{"compound": "PtHfGe2", "space_group": "Pmn21", "method": "AM05", "electronic density of states near the Fermi level (within about 0.2 eV) [states/eV per atom]": 0.362}
{"compound": "Pt8Ge3Si5", "space_group": "Pm", "system": "neutral Ge vacancy (next to 2 Ge and 6 Pt), 32-atom cell, from the pure elements", "method": "MS2", "remark": "doubtful: it includes the strain energy of another functional's geometry", "formation enthalpy [eV]": 0.98}
{"compound": "kyanite (Al2SiO5)", "method": "DFT-PBEsol", "unit-cell parameter a [Å]": 5.587, "b lattice parameter [Å]": 7.143, "lattice parameter c [Å]": 7.877, "expt.": "a = 7.12, b = 7.848, c = 5.574 Å (single crystal, single-crystal X-ray diffraction, on the paper's own axes)"}
{"compound": "Fe2BaS4", "space_group": "I4/m", "method": "DFT (LDA)", "electronic density of states near the Fermi level (within about 0.2 eV) [states/eV per atom]": 0.595}
{"compound": "InF3", "space_group": "R-3c", "method": "PET-OMat-S (machine-learned potential)", "mean atomic volume [Å³ per atom]": 16.2, "expt.": "volume 15.19 Å³/atom (diffraction)"}
{"compound": "ScGe2InTe5", "space_group": "P3m1", "system": "Te-site Sb (site 1 of 5), 5% Sb", "method": "rev-vdW-DF2", "unit-cell parameter a [Å]": 4.138, "lattice parameter c [Å]": 17.58, "average distance from the dopant site to its 3 nearest neighbors [Å]": 2.775, "relative change in volume per atom [%]": -0.618}
{"compound": "CdZn3O4", "space_group": "Pm", "system": "Al substituting for Zn (site 1 of 3), 1 in 12", "method": "DFT-PBEsol", "computed largest energy gap near the Fermi level [eV]": 0.304, "computed HOMO-LUMO gap [eV]": 0.000, "expt.": "CdZn3O4 (alloy, P63mc): band gap 2.46 eV (film, near-band-edge luminescence)"}
{"compound": "CuCoTi2Sb2", "space_group": "R3m", "system": "(11-20) slab, 4.2 Å film", "method": "DFT (r2SCAN)", "electronic density of states near the Fermi level (within about 0.2 eV) [states/eV per atom]": 1.448}
{"compound": "SnHfS2Se2", "space_group": "Pm", "method": "PBE+D3(BJ)", "heat of formation [eV per atom]": -0.93}
{"compound": "SnTiS4", "space_group": "Imma", "method": "DFT-PBE", "mean atomic volume [Å³ per atom]": 22.5}
{"compound": "hcp Ru", "system": "(0001) slab, 12.7 Å film", "method": "LDA (VWN)", "remark": "doubtful: it includes the strain energy of another functional's geometry", "surface energy per unit area [J m-2]": 3.17}
{"compound": "HfZrS2Se2", "space_group": "Cm", "system": "sheet, 1 layer", "method": "r²SCAN+D3(BJ)", "energy of cleavage [J m-2]": 0.33}